Calculated properties

## lanthanum metal, (101̄0)-oriented slab, thickness ≈ 10 Å, Sc substituted for the outermost La
r²SCAN+rVV10 results
work function: 3.5 eV

## trisodium bismuthide (No. 225)
DFT (LDA) results
calculated gap between filled and empty levels: 0.000 eV

## corundum-type diindium trioxide(101̄1) (No. 167), 6.9 Å thick film
DFT (PBE) results
electron affinity: 6.2 eV
lab value: In2O3 (Ia-3): electron affinity 4.5 eV

## InAl₂As₃ (indium aluminum arsenide) (No. 156), (112̄0) facet, 6.2 Å thick film
WC results
remark: doubtful: it includes the strain energy of another functional's geometry
surface energy: 0.7 J/m2

## B2 CoAl (Pm-3m)
optB88-vdW results
density of states within about 0.4 eV of the Fermi level: 0.495 states/eV per atom

## HfZr₄CN₄ (No. 160)
MACE-MPA-0 (machine-learned potential) results
shear modulus (Hill average): 148.4 GPa
Young's modulus (Hill average): 373.4 GPa
elastic constant C11: 448.4 GPa
elastic constant C12: 154.1 GPa
elastic constant C13: 171.6 GPa
elastic constant C33: 424.3 GPa

## WSSe (No. 160)
DFT (r2SCAN) results
mean electron effective mass: 0.49 m_e

## silver metaantimonate (No. 167)
MACE-MPA-0 (machine-learned potential) results
volume: 13 Å³/atom
lab value: AgSbO3 (Fd-3m): volume 13.44 Å³/atom (298 K, diffraction)

## In₅GaP₅Sb (No. 156)
DFT (PBE) results
calculated gap between filled and empty levels: 0.000 eV

## Ga₂S₂Te (No. 109), v_Ga (q = 0), 30 atoms per supercell
DFT (PBE) results
mean outward shift of the defect site's first shell of neighbours: -0.278 Å
largest shift of a host atom: 1.143 Å

## Ga₂Al₃AsSb₄(112̄0) (No. 160), 6.4 Å thick film
DFT (PBEsol) results
mean distance to the nearest neighbour: 2.596 Å
distance between the film's outermost nuclei: 4.934 Å
shortest distance between two atoms: 2.430 Å

## PbBr2, sheet
hybrid DFT (HSE06) results
ionization energy: 7.5 eV

## HfTiO4 (Pmma), (100) surface, 7.8 Å film
DFT (r2SCAN) results
remark: doubtful: it includes the strain energy of another functional's geometry
surface energy: 1.0 J/m2

## Ge₂Si₅ (No. 12)
DFT (PBEsol) results
calculated widest gap near the Fermi level: 0.454 eV
calculated gap between filled and empty levels: 0.454 eV

## IrPdGe (P4/nmm), Pb substituting for Ge, 1 in 8
TPSS results
remark: doubtful: it includes the strain energy of another functional's geometry
substitution energy: 1.6 eV

## SrCaC2O6 (Pmc21), neutral O vacancy (site 1 of 4), 40-atom cell, from the pure elements
DFT (PBE) results
formation energy: 4.7 eV

## KSbSe₂ (No. 13), Bi_Se (site 2 of 2), 1 of 16 replaced
DFT (PBE) results
lattice constant a: 6.658 Å
lattice constant b: 6.731 Å
lattice constant c: 13.62 Å
mean distance from the doped site to its nearest neighbour: 2.947 Å
change in volume per atom: 1.954 %

## Ga₄AlSb₅ (gallium aluminum antimonide) (No. 8), v_Sb (q = 0) (site 3 of 5), 30 atoms per supercell
PBEsol+D3 results
calculated gap between filled and empty levels: 0.000 eV

## SnGeO4 (Pnc2), neutral Ge vacancy, 24-atom cell
DFT (r2SCAN) results
net spin moment of the cell: 4 μB
largest spin moment on one atom: 0.657 μB

## La₂ScAlO₆ (lanthanum scandium aluminum oxide) (No. 148), (112̄0) facet, 5.6 Å thick film
DFT (r2SCAN) results
ionization energy: 6.1 eV

## platinum digermanide (No. 58), Ptᵢ (q = 0), 24 atoms per supercell
DFT (PBE) results
density of states within about 0.4 eV of the Fermi level: 0.324 states/eV per atom

## Li4MgHg2Ge (R3m), (11-20) surface, 4.6 Å film
DFT (PBEsol) results
density of states within about 0.2 eV of the Fermi level: 0.387 states/eV per atom

## Pt-Au compound Pt₇Au (No. 225)
EAM (force field) results
shear modulus (Hill average): 52.41 GPa
Young's modulus (Hill average): 147.6 GPa
elastic constant C11: 316.9 GPa
elastic constant C12: 242.0 GPa
elastic constant C44: 65.67 GPa
highest zone-centre vibration of the computed cell: 159.3 cm⁻¹

## InGa₃Al₂N₆ (indium gallium aluminum nitride) (No. 156), In_Ga (q = 0) (site 1 of 3), 36 atoms per supercell
DFT (PBEsol) results
mean outward shift of the defect site's first shell of neighbours: 0.158 Å
largest shift of a host atom: 0.162 Å